DFT results

monoclinic Bi14O20(SO4) (Cm), (20-1) surface by r²SCAN → surface energy per unit area 0.33 J/m^2
monoclinic La6Ir3Pt (P2_1/m) by r²SCAN → formation energy from the elements -0.83 eV per atom
LaNiAg (Cmcm), (150) surface, no spin by r²SCAN → surface energy per unit area 0.94 J/m^2
CaRhSi3 (I4mm) by r²SCAN → cell volume per atom 17.1 A^3/atom
tetragonal Mg16PoSe8S7 (I-42m), without spin polarization by r2SCANh → formation energy from the elements -1.52 eV per atom
tetragonal La2Cu4Ge3As (P4mm) by r²SCAN → bulk modulus K 101 GPa
TaB (Cmcm) by r²SCAN → bulk modulus K 301 GPa [observed: bulk modulus 302 GPa (compression measurement)]
tetragonal Mg15Sn16GeP32 (I-4) by r2SCANh → theoretical band gap in the presence of spin-orbit coupling 0.81 eV, density ρ 3.46 g/cm^3, decomposition energy ΔEd (compound minus competing phases) 28 meV per atom
Fe3AlSi2 (P4/mmm), (111) surface, no spin by GGA-PBEsol → work function 4.80 eV
monoclinic Zn2Sn2As3P (C2) by an optimally tuned hybrid (PBE-based, with a spin-orbit correction) → theoretical energy difference ΔEg between the smallest direct and fundamental band gaps using the optimally tuned (OT) hybrid 0.00 eV
orthorhombic Ca5Ga2N4 (Cmce) by GGA-PBEsol (remark: the magnetic order is undecided) → largest atomic magnetic moment 0.04 Bohr magnetons, saturation magnetization 0.04 T, unsigned degree of spin polarisation at EF 65 %
orthorhombic Sc2Te3 (scandium(III) telluride) (Fddd), magnesium interstitial (Mg_i) by the study of a defect (r2SCAN+rVV10, against HSE06's band edges) → ΔHf of the defect at EF = E_VBM + Eg/2 in its most favorable growth limit -0.09 eV, formation energy of the interstitial with the Fermi level at midgap, referenced to the pure element -0.89 eV
orthorhombic InAlN2 (Pna2_1), substitutional cadmium impurity at the indium site (Cd_In) by the study of a defect in HSE06 (with r2SCAN's lattice and size correction) → EA − E_VBM of the defect (HSE06) 0.74 eV, HSE06 ionization energy of the deepest defect level, measured from the nearer band edge 0.74 eV
orthorhombic HgZn3S4 (Pmn2_1), substitutional sodium impurity at the zinc site (Na_Zn) by the study of a defect (r2SCAN, against HSE06's band edges) → ΔHf of the defect at EF = E_VBM + Eg/2 in its most favorable growth limit 0.67 eV
monoclinic YHf5N6 (C2/m) by r²SCAN → formation energy from the elements -1.90 eV per atom
monoclinic Cu2ZnSiTe2Se2 (C2) by r²SCAN → theoretical band-gap energy 0.72 eV